First-principles data

Formula; Space group; Case; Method; Remark; Result; measured
Ge10Sn3SiC2; Cm; +2.4% [010] uniaxial strain; r²SCAN; -; cell volume per atom 22 Å3/atom; -
Cd4GeSiO8; P2/m; -; mBJ; -; calculated min. direct gap 2.719 eV; -
As2SeSBr2; Pm; -; HSE06+D3; -; cell volume per atom 27 Å3/atom; -
NbHfS3Te; P3m1; -0.75% [1-100] uniaxial strain; MS-B86bl; doubtful; density of states within about 0.2 eV of the Fermi energy 0.537 states/eV per atom; -
InPt2Ti2Sb; I-42d; +1.2% equibiaxial strain in (001); HSE; -; "calculated min. direct gap 1.237 eV; total energy per atom referenced to zero strain 3.509 meV/atom; mean in-plane stress (negative in compression) 2.520 GPa"; -
CrSc3N; Pm-3m; -; r²SCAN; not the ground state; cell volume per atom 18 Å3/atom; -
ZnMg2BN3; P63/mmc; -1.5% equibiaxial strain in (0001); GGA-PBEsol; -; "hole effective mass (harmonic mean over directions) 0.436 m_0; total energy per atom referenced to zero strain 4.671 meV/atom; mean in-plane stress (negative in compression) -4.125 GPa"; -
MnO4; P2/m; antiferromagnetic order between adjacent (100) planes; r²SCAN+D3(BJ); doubtful: it includes the strain energy of another functional's geometry; E − EFM (FM-initialized reference) 236.8 meV per Mn atom; -
SrMgZnF6; P312; +1% biaxial strain in the (0001) plane; GGA-PBEsol; -; "total energy per atom referenced to zero strain 1.070 meV/atom; mean in-plane stress (negative in compression) 1.066 GPa"; -
Fe4Pt3Co; C2/m; -; r²SCAN; -; mean Fe-site bond distance (CN = 12) 2.670 angstrom; -
PdCoPt6Fe8; P-1; at a pressure of 10 GPa; r²SCAN; -; net spin moment 1.8 μ_B/atom; -
Ni2PdSi2; I4/mmm; -; WC; -; density of states within about 0.2 eV of the Fermi energy 0.609 states/eV per atom; -
Ga2NiRh2MnTi2; P-4m2; -; PET-OMat-S (machine-learned potential); -; "Hill-averaged shear modulus GH 69.92 GPa; polycrystalline Young's modulus (Hill) 185.8 GPa; elastic constant C11 290.7 GPa; elastic constant C12 103.9 GPa; elastic constant C13 151.7 GPa; elastic constant C33 231.2 GPa"; -
NbLa3O7; Cmcm; +2.4% [010] uniaxial strain; HSE; -; "distance from Nb to its farthest first-shell neighbor 1.990 angstrom; mean strain normal to the load axis -0.483 %"; -
Sn4Pt; Ccce; +1% [100] uniaxial strain; HSE; -; calculated bandgap 0.0 eV; unstrained Sn4Pt (orthorhombic Sn4Pt type, Ccce): band gap 0 eV (metallic, no gap)
DyNaSSe; R3m; -; r²SCAN; -; heat of formation -2.0 eV per atom; -